DFT results

Formula; Symmetry; System; Theory; Remark; Result; measured
LiBa2AlO4; Cmc21; -; r2SCAN; -; decomposition energy (negative if stable) 14 meV atom⁻¹; -
Li2WO4; I-42d; -; r2SCAN; -; cell volume per atom 13 A^3/atom; Li2WO4 (C2/c): volume = 10.36 Å³/atom (diffraction)
Lu4Co7Ga; P-3m1, no. 164; -; r2SCAN; -; E_f -0.3 eV/atom; -
CaLaNiTaO6; Pc, no. 7; -; r2SCAN+U; -; cell volume per atom 12 A^3/atom; -
Rh5Pd3Sn2; R-3m, no. 166; -; r2SCAN; the magnetic order is undecided; magnetization M 0.1 μB per atom; -
RhBi; P4/nmm, no. 129; -; optB86b-vdW; -; "density ρ 10.31 g cm⁻³; decomposition energy (negative if stable) 126 meV atom⁻¹; total DOS at the Fermi energy 0.36 per eV per atom"; RhBi (P63/mmc): density = 12.65 g/cm³ (pycnometric)
NbGaSi; Cmcm, no. 63; -; r2SCAN; -; "density ρ 6.85 g cm⁻³; decomposition energy (negative if stable) -4 meV atom⁻¹; E_coh per atom 5.13 eV/atom; total DOS at the Fermi energy 0.22 per eV per atom"; -
Zn3Al2Ge3As8; I-43m, no. 217; -; HSE06; -; calculated lowest direct bandgap 0.92 eV; -
MoO3; P63; -; r2SCAN+U; -; "elastic shear modulus 38 GPa; Young's modulus of elasticity 89 GPa"; -
Ra2ZnTeO6; Fm-3m, no. 225; -; r2SCAN; -; decomposition energy (negative if stable) 38 meV atom⁻¹; -
Cs8HfMo6O24; C2/m, no. 12; -; r2SCAN; -; cell volume per atom 21 A^3/atom; -
BaHf3V8O24; P-1, no. 2; -; HSE06; the magnetic order is undecided; "site magnetic moment (max.) 0.73 Bohr magnetons; saturation magnetic polarisation Js 0.13 T; energy of the lowest non-ferromagnetic order relative to the ferromagnetic state 0.0 meV per magnetic atom"; -
(0 1 1) Ni8Ir18Au surface; Immm, no. 71; non-spin-polarized; r2SCAN; -; specific surface energy 2.2 J m-2; -
KNaO; P4/nmm, no. 129; -; HSE06; -; calculated lowest direct bandgap 3.94 eV; -
(1 2 0) LaY3N4 surface; Pmn21, no. 31; -; r2SCAN; -; specific surface energy 1.1 J m-2; -
(0001) YMg4Te6 surface; P-3m1, no. 164; -; r2SCAN; -; specific surface energy 0.2 J m-2; -
Hf3NiPt2; Cmcm; (010) surface, no spin; r2SCAN; -; work function Φ 4.0 eV; -
Zn13AlO14; P3, no. 143; -; r2SCAN; -; compression modulus 147 GPa; -
SrLaBiTe; P4/mmm, no. 123; start: HSE06; G0W0@HSE06 with spin-orbit coupling; -; "class margin from G₀W₀ quasiparticle energies 0.08 eV; signed inversion gap at the G0W0 level (negative when bands are inverted) -0.50 eV"; -
TaO(AsO4); P4/n; -; HSE06; -; calculated energy band gap 5.7 eV; -
Ca3Zn3Te2O12 garnet; -; -; r2SCAN; -; cell volume per atom 12 A^3/atom; volume = 12.60 Å³/atom (diffraction)
Na2BiSbO6; R3; (0001) surface; r2SCAN; -; adsorption energy of atomic hydrogen on a surface anion -0.20 eV; -
Rb6OCl4; R-3c; -; r2SCAN; -; magnetization M 0.0 μB per atom; -
(0001) Mn2FeN3 surface; P63/mmc, no. 194; -; r2SCAN; -; specific surface energy 1.4 J m-2; -